Computed values

| Crystal | Symmetry | Theory | Remark | Result | measured |
|---|---|---|---|---|---|
| phenacite (beryllium silicate) | - | DFT (LDA) | - | bulk modulus 194 GPa | bulk modulus 201 GPa (phenakite, high-pressure diffraction) |
| zinc-blende HgSe | F-43m | r2SCAN+D4 | - | isotropic shear modulus 13.2 GPa; isotropic Young's modulus 36.6 GPa; isotropic Poisson's ratio 0.382; elastic constant C11 60.9 GPa; elastic constant C12 47.4 GPa; elastic constant C13 47.4 GPa | shear modulus 14.8 GPa (isotropic average of measured elastic constants), Poisson's ratio 0.361 (isotropic average of measured elastic constants), C11 61 GPa (cubic), C12 46.4 GPa (ultrasonic) |
| HfRh3 | Pm-3m | BLYP | - | longitudinal speed of sound 5.05 km/s; transverse speed of sound 2.76 km/s; Debye temperature 360 K | Debye temperature 400 K (Cu3Au type, calorimetric, annealed 3 h at 1700 °C, low-temperature specific heat) |
| Cu4O3 | I41/amd | r2SCAN0 | - | lattice constant a 5.777 Å; lattice constant c 9.855 Å | a = 5.837, c = 9.932 Å (diffraction) |
| kamiokite (Fe2Mo3O8) | - | revPBE | - | lattice constant a 5.840 Å; lattice constant c 10.061 Å | a = 5.775, c = 10.064 Å (hexagonal polar, 1.7 K, neutron powder diffraction) |
| CsCuZrS3 | Cmcm | vdW-DF3-opt2 | - | formation energy -1.39 eV/atom | - |
| potassium lead chloride (KPb2Cl5) | P21/c | BEEF-vdW | - | lattice constant a 9.048 Å; lattice constant b 8.355 Å; lattice constant c 12.841 Å; cell angle β 90.56 degrees | - |
| Tl2Ba2CaCu2O8 | I4/mmm | r2SCAN+D4 | - | longitudinal speed of sound 4.71 km/s; transverse speed of sound 2.62 km/s; Debye temperature 354 K | Debye temperature 254 K |
| BaSm2CuO5 | Pnma | HSEsol | 4f levels left out | computed band gap 3.58 eV | - |
| Nb3Au | Pm-3n | revPBE+D3 | - | net magnetic moment 0.00 μB/atom | - |
| PtHg2 | P4/mmm | hybrid DFT (HSE06) | - | Debye temperature 176 K | Debye temperature 167 K (tetragonal, 199Hg Mössbauer recoil-free fraction) |
| C15 ZrCo2 | Fd-3m | LAK | - | formation energy -0.12 eV/atom | formation enthalpy -107 kJ/mol (298 K, direct synthesis calorimetry) |
| 413 MAX phase AlTi4N3 | - | PBE+D3 | - | formation energy -1.57 eV/atom | - |
| KEuPSe4 | P21/m | vdW-DF3-opt2 | - | spin moment of Eu 6.73 μB | - |
| C-type gadolinium oxide | - | vdW-DF-cx | - | computed least direct gap 3.22 eV | Gd2O3 (C2/m): optical gap 5.1 eV (roughly, at an unstated temperature, by electron energy-loss spectroscopy, on a thinned polycrystal) |
| rhodium silicide (RhSi) | P21/c | optB86b-vdW | - | computed band gap 0.00 eV | - |
| Li4GeS4 | Pnma | hybrid DFT (HSE06) | - | formation energy -1.17 eV/atom | - |
| cubic rubidium hexaiodotellurate | - | r2SCAN+rVV10 | - | cohesive energy 2.31 eV per atom | - |
| layered LiVO2 | R-3m | revPBE+D3 | - | longitudinal speed of sound 7.63 km/s; transverse speed of sound 4.61 km/s; Debye temperature 747 K | - |
| sylvanite AgAuTe4 | - | revPBE | - | isotropic shear modulus 13.3 GPa; isotropic Young's modulus 32.7 GPa; isotropic Poisson's ratio 0.223; elastic constant C11 44.8 GPa; elastic constant C12 12.6 GPa; elastic constant C13 15.0 GPa | - |
| matlockite-type bismuth oxyiodide | - | DFT-PBE | - | lattice constant a 4.033 Å; lattice constant c 10.438 Å | a = 3.994, c = 9.149 Å (PbFCl type, 298 K) |
| NdAlGe | I41md | B3LYP | - | lattice constant a 4.321 Å; lattice constant c 14.720 Å | a = 4.224, c = 14.624 Å (tetragonal LaPtSi type, 4.8 K, single crystal neutron diffraction) |
| scheelite SrWO4 | I41/a | revPBE+D3 | the highest polar mode's | TO phonon at Γ 787 cm⁻¹ | - |
| orthorhombic europium(III) fluoride | - | optB88-vdW | - | lattice constant a 6.678 Å; lattice constant b 7.061 Å; lattice constant c 4.386 Å | a = 6.616, b = 7.013, c = 4.392 Å (diffraction, on the paper's own axes) |